tetragonal TlInSe₂ | DFT-LDA | effective isotropic shear modulus μ: 16.9 GPa | isotropic Young's modulus: 43.8 GPa | effective isotropic Poisson ratio: 0.294 | stiffness matrix element C11: 53.9 GPa | stiffness matrix element C12: 21.7 GPa | stiffness matrix element C13: 22.1 GPa [experiment: C11 = 42.11 GPa (single crystal, ultrasonic pulse-echo overlap), C12 = 12.59 GPa (single crystal, ultrasonic pulse-echo overlap), C13 = 8.93 GPa (single crystal, ultrasonic pulse-echo overlap)]
phenakite (Be₂SiO₄) | BEEF-vdW | effective isotropic shear modulus μ: 95.1 GPa | isotropic Young's modulus: 241 GPa | effective isotropic Poisson ratio: 0.267 | stiffness matrix element C11: 302 GPa | stiffness matrix element C12: 129 GPa | stiffness matrix element C13: 78.9 GPa [experiment: shear modulus = 98.9 GPa (isotropic average of measured elastic constants), C11 = 341.9 GPa (phenacite, single crystal, 298 K), C12 = 148 GPa, C13 = 136 GPa]
half-Heusler GdPdBi | PBE+D3 | effective isotropic shear modulus μ: 39.2 GPa | isotropic Young's modulus: 102 GPa | effective isotropic Poisson ratio: 0.298 | stiffness matrix element C11: 137 GPa | stiffness matrix element C12: 57.5 GPa | stiffness matrix element C13: 57.5 GPa [experiment: Young's modulus = 102 GPa (half-Heusler, polycrystal, PEM)]
EuIrGe₃ (I4mm) | r2SCAN+D3 | effective isotropic shear modulus μ: 49.9 GPa | isotropic Young's modulus: 130 GPa | effective isotropic Poisson ratio: 0.298 | stiffness matrix element C11: 183 GPa | stiffness matrix element C12: 54.3 GPa | stiffness matrix element C13: 76.7 GPa
NbSe₃ (P2₁/m) | r2SCAN meta-GGA | effective isotropic shear modulus μ: 20.0 GPa | isotropic Young's modulus: 49.4 GPa | effective isotropic Poisson ratio: 0.238 | stiffness matrix element C11: 31.7 GPa | stiffness matrix element C12: 10.6 GPa | stiffness matrix element C13: 16.4 GPa [experiment: Young's modulus = 250 GPa (298 K, along chain axis, vibrating reed)]
BaZnF4 (Cmc21) | vdW-DF3-opt2 | effective isotropic shear modulus μ: 25.2 GPa | isotropic Young's modulus: 66.2 GPa | effective isotropic Poisson ratio: 0.313 | stiffness matrix element C11: 133 GPa | stiffness matrix element C12: 44.9 GPa | stiffness matrix element C13: 64.3 GPa
YAl₂ (Fd3̄m) | BLYP | effective isotropic shear modulus μ: 49.1 GPa | isotropic Young's modulus: 120 GPa | effective isotropic Poisson ratio: 0.220 | stiffness matrix element C11: 149 GPa | stiffness matrix element C12: 32.6 GPa | stiffness matrix element C13: 32.6 GPa [experiment: C11 = 171 GPa]
olivine Mg₂SiO₄ | r2SCAN0 | effective isotropic shear modulus μ: 88.3 GPa | isotropic Young's modulus: 218 GPa | effective isotropic Poisson ratio: 0.237 | stiffness matrix element C11: 216 GPa | stiffness matrix element C12: 76.9 GPa | stiffness matrix element C13: 72.9 GPa [experiment: shear modulus = 82 GPa (olivine, 300 K), Young's modulus = 201 GPa (orthorhombic, 293 K, polycrystal average from single-crystal data), Poisson's ratio = 0.24 (olivine, single crystal, 298 K, Hill average from single-crystal elastic constants, ultrasonic pulse)]
alunite (KAl₃(SO₄)₂(OH)₆) | LAK | effective isotropic shear modulus μ: 55.6 GPa | isotropic Young's modulus: 133 GPa | effective isotropic Poisson ratio: 0.192 | stiffness matrix element C11: 200 GPa | stiffness matrix element C12: 54.2 GPa | stiffness matrix element C13: 31.9 GPa
KTaO3 (Pm-3m) | MS2 | effective isotropic shear modulus μ: 134 GPa | isotropic Young's modulus: 330 GPa | effective isotropic Poisson ratio: 0.236 | stiffness matrix element C11: 463 GPa | stiffness matrix element C12: 81.7 GPa | stiffness matrix element C13: 81.7 GPa [experiment: shear modulus = 124 GPa, Young's modulus = 316 GPa, Poisson's ratio = 0.27, C11 = 431 GPa (cubic, single crystal, 298 K), C12 = 102.7 GPa (cubic perovskite, single crystal, Brillouin scattering)]
tetragonal CsPb₂Br₅ | BEEF-vdW | effective isotropic shear modulus μ: 6.95 GPa | isotropic Young's modulus: 17.4 GPa | effective isotropic Poisson ratio: 0.254 | stiffness matrix element C11: 23.2 GPa | stiffness matrix element C12: 15.5 GPa | stiffness matrix element C13: 5.8 GPa
AlB2-type TiB2 (P6/mmm) | r2SCANh | effective isotropic shear modulus μ: 274 GPa | isotropic Young's modulus: 614 GPa | effective isotropic Poisson ratio: 0.119 | stiffness matrix element C11: 695 GPa | stiffness matrix element C12: 70.6 GPa | stiffness matrix element C13: 108 GPa [experiment: shear modulus = 263 GPa, Young's modulus = 529 GPa (ceramic), Poisson's ratio = 0.11 (ceramic, hot pressed), C11 = 671 GPa (hexagonal), C12 = 48 GPa (single crystal, dynamic resonance), C13 = 98.4 GPa (single crystal, 300 K, rectangular parallelepiped resonance)]
portlandite (Ca(OH)₂) | HSEsol | effective isotropic shear modulus μ: 21.9 GPa | isotropic Young's modulus: 54.9 GPa | effective isotropic Poisson ratio: 0.256 | stiffness matrix element C11: 111 GPa | stiffness matrix element C12: 35.6 GPa | stiffness matrix element C13: 10.4 GPa [experiment: shear modulus = 20.9 GPa (single crystal, Brillouin scattering), Young's modulus = 52.2 GPa (single crystal, Brillouin scattering), Poisson's ratio = 0.23 (single crystal, Brillouin scattering), C11 = 99.28 GPa (portlandite), C12 = 32.1 GPa (single crystal, Brillouin scattering), C13 = 8.4 GPa (single crystal, Brillouin scattering)]
theta-CuAl₂ | optB88-vdW | effective isotropic shear modulus μ: 35.9 GPa | isotropic Young's modulus: 95.6 GPa | effective isotropic Poisson ratio: 0.331 | stiffness matrix element C11: 169 GPa | stiffness matrix element C12: 58.0 GPa | stiffness matrix element C13: 53.0 GPa [experiment: shear modulus = 41.4 GPa (4.2 K, ultrasonic pulse-echo), Young's modulus = 105 GPa (body-centred tetragonal), Poisson's ratio = 0.34 (4.2 K, ultrasonic pulse-echo)]
zinc-blende GaAs (F-43m) | HSEsol | effective isotropic shear modulus μ: 49.5 GPa | isotropic Young's modulus: 123 GPa | effective isotropic Poisson ratio: 0.237 | stiffness matrix element C11: 124 GPa | stiffness matrix element C12: 54.7 GPa | stiffness matrix element C13: 54.7 GPa [experiment: shear modulus = 46.6 GPa, Young's modulus = 117 GPa, Poisson's ratio = 0.29 (sphalerite), C11 = 118.8 GPa (single crystal, 293 K, ultrasonic), C12 = 53.8 GPa (zincblende, 300 K, recommended value)]
matlockite-type PbBrF | RPBE (remark: it relaxed far from the starting structure) | effective isotropic shear modulus μ: 4.55 GPa | isotropic Young's modulus: 11.4 GPa | effective isotropic Poisson ratio: 0.258 | stiffness matrix element C11: 43.5 GPa | stiffness matrix element C12: 14.1 GPa | stiffness matrix element C13: 1.3 GPa
Re₂C (P6₃/mmc) | optB88-vdW | effective isotropic shear modulus μ: 258 GPa | isotropic Young's modulus: 635 GPa | effective isotropic Poisson ratio: 0.233 | stiffness matrix element C11: 707 GPa | stiffness matrix element C12: 221 GPa | stiffness matrix element C13: 203 GPa
kagome metal CsTi₃Bi₅ | vdW-DF-cx | effective isotropic shear modulus μ: 18.2 GPa | isotropic Young's modulus: 45.7 GPa | effective isotropic Poisson ratio: 0.257 | stiffness matrix element C11: 91.5 GPa | stiffness matrix element C12: 38.6 GPa | stiffness matrix element C13: 15.2 GPa
LiAlSi2O6 (C2/c) | r2SCAN meta-GGA | effective isotropic shear modulus μ: 85.4 GPa | isotropic Young's modulus: 215 GPa | effective isotropic Poisson ratio: 0.257 | stiffness matrix element C11: 229 GPa | stiffness matrix element C12: 96.9 GPa | stiffness matrix element C13: 106 GPa [experiment: shear modulus = 72 GPa (spodumene, single crystal, 298 K, isotropic aggregate value), Poisson's ratio = 0.26 (spodumene, isotropic Voigt-Reuss-Hill average from single-crystal elastic constants); LiAlSi2O6 (keatite type, P41212): Young's modulus = 118 GPa (ceramic)]
cubic NaClO₃ | PBE+D3 | effective isotropic shear modulus μ: 14.9 GPa | isotropic Young's modulus: 38.0 GPa | effective isotropic Poisson ratio: 0.279 | stiffness matrix element C11: 54.9 GPa | stiffness matrix element C12: 15.7 GPa | stiffness matrix element C13: 15.7 GPa [experiment: shear modulus = 13.56 GPa (cubic, 298 K, Hill average of single-crystal constants, resonance), Poisson's ratio = 0.277 (cubic, 298 K, Hill average of single-crystal constants, resonance), C11 = 50.9 GPa (cubic, single crystal), C12 = 14.2 GPa (cubic, single crystal, 298 K)]
GdAlO₃ perovskite | r2SCAN0 | effective isotropic shear modulus μ: 132 GPa | isotropic Young's modulus: 328 GPa | effective isotropic Poisson ratio: 0.245 | stiffness matrix element C11: 322 GPa | stiffness matrix element C12: 129 GPa | stiffness matrix element C13: 126 GPa [experiment: shear modulus = 120 GPa (perovskite, isotropic aggregate)]
A15 Mo3Si (Pm-3n) | rev-vdW-DF2 | effective isotropic shear modulus μ: 131 GPa | isotropic Young's modulus: 336 GPa | effective isotropic Poisson ratio: 0.282 | stiffness matrix element C11: 480 GPa | stiffness matrix element C12: 144 GPa | stiffness matrix element C13: 144 GPa [experiment: Young's modulus = 294.2 GPa (293 K), C11 = 505 GPa (single crystal, nanoindentation)]
tetragonal WSi₂ | OFR2 | effective isotropic shear modulus μ: 200 GPa | isotropic Young's modulus: 467 GPa | effective isotropic Poisson ratio: 0.165 | stiffness matrix element C11: 442 GPa | stiffness matrix element C12: 123 GPa | stiffness matrix element C13: 101 GPa [experiment: shear modulus = 204 GPa, Young's modulus = 468 GPa, Poisson's ratio = 0.14, C11 = 442.8 GPa, C12 = 121.7 GPa, C13 = 81 GPa]
beryl (Be₃Al₂Si₆O₁₈) | rVV10 | effective isotropic shear modulus μ: 71.7 GPa | isotropic Young's modulus: 188 GPa | effective isotropic Poisson ratio: 0.314 | stiffness matrix element C11: 286 GPa | stiffness matrix element C12: 121 GPa | stiffness matrix element C13: 113 GPa [experiment: shear modulus = 79.2 GPa (beryl, single crystal, 298 K), Poisson's ratio = 0.306 (beryl, single crystal, 298 K, sample of density 2.724 g/cm3, Hill average from single-crystal elastic constants, ultrasonic pulse), C11 = 308.5 GPa (hexagonal, single crystal, 298 K), C12 = 128.9 GPa (hexagonal, single crystal, 298 K), C13 = 114.5 GPa (beryl, single crystal, 298 K)]